DFT results

* MgTiO3 [Pm-3m]: SevenNet-l3i5+D3(BJ) (machine-learned potential) longitudinal speed of sound in a polycrystal 9.194 km/s, transverse speed of sound in a polycrystal 4.888 km/s, elastic Debye temperature 728.1 K; vs observed: MgTiO3 (R-3): Debye temperature = 687 K (from elastic constants, from the density and sound velocities measured by Liebermann); MgTiO3 (ilmenite structure, R-3): longitudinal speed of sound = 8.38 km/s (polycrystal), transverse speed of sound = 4.49 km/s (polycrystal)
* cubic calcium lead selenide (Ca3PbSe) [Pm-3m], at 1 gigapascals: DFT-PBEsol (remark: doubtful: differences from other cells or methods may come from unequal k-meshes, smearings or other settings) longitudinal speed of sound in a polycrystal 4.068 km/s, transverse speed of sound in a polycrystal 2.361 km/s, elastic Debye temperature 247.9 K
* cubic tungsten [Im-3m]: CHGNet 0.3.0 (machine-learned potential) longitudinal speed of sound in a polycrystal 4.215 km/s, transverse speed of sound in a polycrystal 1.684 km/s, elastic Debye temperature 224.7 K; vs observed: longitudinal speed of sound = 5.18 km/s (ultrasonic), transverse speed of sound = 2.89 km/s (ultrasonic), Debye temperature = 400 K (compiled low-temperature limit)
* cubic titanium germanide (Ti3Ge) [Pm-3n]: PET-OMat-S (machine-learned potential) longitudinal speed of sound in a polycrystal 5.636 km/s, transverse speed of sound in a polycrystal 2.890 km/s, elastic Debye temperature 382.0 K
* Ru2FePb [Fm-3m]: PET-OMat-S (machine-learned potential) longitudinal speed of sound in a polycrystal 4.750 km/s, transverse speed of sound in a polycrystal 2.293 km/s, elastic Debye temperature 305.3 K
* cubic indium carbide (InC) [Fm-3m], constrained to the InN lattice: SevenNet-l3i5 (machine-learned potential) longitudinal speed of sound in a polycrystal 5.688 km/s, transverse speed of sound in a polycrystal 2.280 km/s, elastic Debye temperature 326.4 K
* antifluorite lithium selenide: PET-OMAD-S+D3(BJ) (machine-learned potential) longitudinal speed of sound in a polycrystal 4.859 km/s, transverse speed of sound in a polycrystal 2.982 km/s, elastic Debye temperature 385.6 K
* L12 Pd3V: DFT-PBEsol longitudinal speed of sound in a polycrystal 5.609 km/s, transverse speed of sound in a polycrystal 2.996 km/s, elastic Debye temperature 412.2 K; vs observed: Pd3V (I4/mmm): longitudinal speed of sound = 5.14 km/s (by ultrasonic measurement, on a polycrystal), transverse speed of sound = 2.66 km/s (by ultrasonic measurement, on a polycrystal)
* cubic AuIn2 intermetallic [Fm-3m]: PET-OMat-S (machine-learned potential) longitudinal speed of sound in a polycrystal 2.878 km/s, transverse speed of sound in a polycrystal 1.545 km/s, elastic Debye temperature 176.9 K; vs observed: Debye temperature = 187 K
* rock-salt scandium phosphide: SevenNet-0 (machine-learned potential) longitudinal speed of sound in a polycrystal 6.808 km/s, transverse speed of sound in a polycrystal 3.764 km/s, elastic Debye temperature 469.3 K
* RbBi2 [Fd-3m]: PET-OMAD-S (machine-learned potential) longitudinal speed of sound in a polycrystal 2.456 km/s, transverse speed of sound in a polycrystal 1.262 km/s, elastic Debye temperature 127.5 K; vs observed: Debye temperature = 127 K (single crystal, calorimetric, low-temperature specific heat)
* NaAsF6 [Fm-3m], on the lattice of NaSbF6: PET-OMAD-S (machine-learned potential) longitudinal speed of sound in a polycrystal 2.719 km/s, transverse speed of sound in a polycrystal 1.518 km/s, elastic Debye temperature 189.2 K
* cubic TaK2SbO6 [Fm-3m]: MACE-MPA-0 (machine-learned potential) longitudinal speed of sound in a polycrystal 7.019 km/s, transverse speed of sound in a polycrystal 4.274 km/s, elastic Debye temperature 597.2 K
* cubic YGa3 intermetallic [Pm-3m], constrained to the YAl3 lattice: PET-OMat-S (machine-learned potential) longitudinal speed of sound in a polycrystal 4.171 km/s, transverse speed of sound in a polycrystal 2.333 km/s, elastic Debye temperature 287.8 K
* GaP [F-43m], on the lattice of GaAs: PET-OMat-S+D3(BJ) (machine-learned potential) longitudinal speed of sound in a polycrystal 5.285 km/s, transverse speed of sound in a polycrystal 3.486 km/s, elastic Debye temperature 399.7 K; vs observed: unstrained GaP (F-43m): longitudinal speed of sound = 6.3 km/s, transverse speed of sound = 3.75 km/s; unstrained GaP (zincblende, F-43m): Debye temperature = 450 K (0 K)
* L12 InMg3 [Pm-3m]: SevenNet-0 (machine-learned potential) longitudinal speed of sound in a polycrystal 3.727 km/s, transverse speed of sound in a polycrystal 1.434 km/s, elastic Debye temperature 170.6 K
* cubic LiPtIn2 intermetallic [Fm-3m]: PET-MAD-S 1.6 (machine-learned potential) longitudinal speed of sound in a polycrystal 3.579 km/s, transverse speed of sound in a polycrystal 1.806 km/s, elastic Debye temperature 232.2 K
* B2 CuTi [Pm-3m]: PET-OMat-S (machine-learned potential) longitudinal speed of sound in a polycrystal 5.206 km/s, transverse speed of sound in a polycrystal 2.412 km/s, elastic Debye temperature 331.2 K; vs observed: Cu0.5Ti0.5 (alloy, amorphous): Debye temperature = 326 K (calorimetric, melt-spun ribbon, from low-temperature T^3 term, pulse calorimetry)
* rock-salt HfC [Fm-3m]: MACE-MPA-0 (machine-learned potential) longitudinal speed of sound in a polycrystal 6.678 km/s, transverse speed of sound in a polycrystal 4.037 km/s, elastic Debye temperature 571.3 K; vs observed: Debye temperature = 549 K (calorimetric, per gram-atom of alloy, low-temperature heat capacity)
* triclinic ordered In0.5Al0.5Sb0.25P0.25As0.5 [P1], P1 ordering, 67% unlike pairs: PET-OMAD-S+D3(BJ) (machine-learned potential) longitudinal speed of sound in a polycrystal 4.551 km/s, transverse speed of sound in a polycrystal 2.420 km/s, elastic Debye temperature 274.6 K
* cubic iridium mercury nitride (Ir3HgN) [Pm-3m]: PET-OMat-S (machine-learned potential) longitudinal speed of sound in a polycrystal 3.998 km/s, transverse speed of sound in a polycrystal 1.536 km/s, elastic Debye temperature 212.9 K
* NiCu2 [Fm-3m]: DFT-PBEsol longitudinal speed of sound in a polycrystal 4.317 km/s, transverse speed of sound in a polycrystal 0.992 km/s, elastic Debye temperature 143.2 K
* ZnCdSc4O8 [F-43m]: MACE-MPA-0 (machine-learned potential) longitudinal speed of sound in a polycrystal 7.005 km/s, transverse speed of sound in a polycrystal 3.587 km/s, elastic Debye temperature 511.8 K
* orthorhombic ordered In0.4Ga0.4Al0.2N [C222]: GFN1-xTB (tight binding) longitudinal speed of sound in a polycrystal 5.151 km/s, transverse speed of sound in a polycrystal 2.724 km/s, elastic Debye temperature 373.0 K